First-principles data

perovskite potassium magnesium trifluoride; PBE; incompressibility: 66 GPa [experiment: bulk modulus = 75 GPa (cubic perovskite, adiabatic)]
CaC2 (calcium acetylide) (I4/mmm); r2SCAN0; average volume per atom: 15.9 Å³/atom [experiment: CaC2 (P-1): volume = 16.32 Å³/atom (diffraction)]